Calculated properties

In the lab, Li2CrO4 (phenacite structure, R-3) shows a density of 2.426 g/cm³. Within DFT (PBEsol), the lithium chromium oxide Li2CrO4 (Cmcm, No. 63) is found to have a density of 2.895 g/cm^3, an average distance from each atom to its closest neighbor of 1.747 angstrom, an a of 5.662 angstrom, a unit-cell edge length b of 8.439 angstrom, a c lattice constant of 6.236 angstrom and a Li-site bond distance averaged over the first neighbor shell of 2.096 angstrom.
A 2D sheet of tungsten molybdenum sulfide WMoS4 was studied in HSEsol, where its ionization energy equals 6.29 eV.
Within DFT-LDA, the hafnium tungsten titanium oxide HfWTi2O8 (Cm, No. 8) is found to have a volume per atom of 12.4 Å3/atom.
Cu3Au5 intermetallic (I4/mmm, No. 139) (-1.6% [110] uniaxial strain) was studied in DFT (PBEsol), where its average lateral strain equals 0.710 %.
Within PET-OMAD-S+D3(BJ) (machine-learned potential), the cadmium zinc selenide CdZnSe2 (R3m, No. 160) (biaxially strained by +2% in the (0001) plane, cell otherwise fixed) is found to have a wavenumber of the lowest-lying optical phonon at the Brillouin zone centre (negative if imaginary) of 43.15 cm⁻¹.
the hafnium vanadium sulfide HfVS4 (P-6m2, No. 187) ((0001) biaxial strain, ε = +1.6%) was studied in PBE+D3(BJ), where its a equals 3.394 angstrom, its c lattice constant equals 11.65 angstrom, its density equals 5.107 g/cm^3, its average distance from each atom to its closest neighbor equals 2.471 angstrom, its minimum first-shell coordination distance d_min of V equals 2.419 angstrom and its longest center-to-vertex distance in the V coordination polyhedron equals 2.419 angstrom.
the gold cadmium aluminum arsenide Au3Cd3AlAs (Pmm2, No. 25) was studied in DFT-LDA, where its DOS within ~0.2 eV of E_F equals 0.286 states/eV per atom.
In the lab, unstrained SrTiO3 (Pm-3m) shows a smallest direct gap of 3.85 eV (spectroscopic ellipsometry at room temperature). Within DFT (PBE), cubic perovskite SrTiO3 (biaxially strained by +2% in the (111) plane, cell otherwise fixed) is found to have a calculated smallest direct gap of 2.010 eV.
the strontium zirconium oxide SrZrO3 (P4mm, No. 99) was studied in DFT (PBEsol) (remark: without LO-TO splitting), where its ω_max(Γ) equals 563 cm⁻¹.
WMoS2Se2 (P-6m2, No. 187) ((0001) biaxial strain, ε = +1%) was studied in PET-OMAD-S+D3(BJ) (machine-learned potential), where its volume per atom equals 17.8 Å3/atom.
When ZnS (cubic, F-43m) is measured, the electronic permittivity is 5.13. wurtzite ZnS was studied in DFT (PBEsol), where its wavenumber of the lowest-lying optical phonon at the Brillouin zone centre (negative if imaginary) equals 69.04 cm⁻¹ and its one-third of the trace of the high-frequency dielectric tensor equals 5.993.
Within DFT (PBEsol), the cesium rubidium indium fluoride Cs2RbInF6 (Fm-3m, No. 225) (-4.5% [111] uniaxial strain) is found to have a calculated smallest direct gap of 5.668 eV.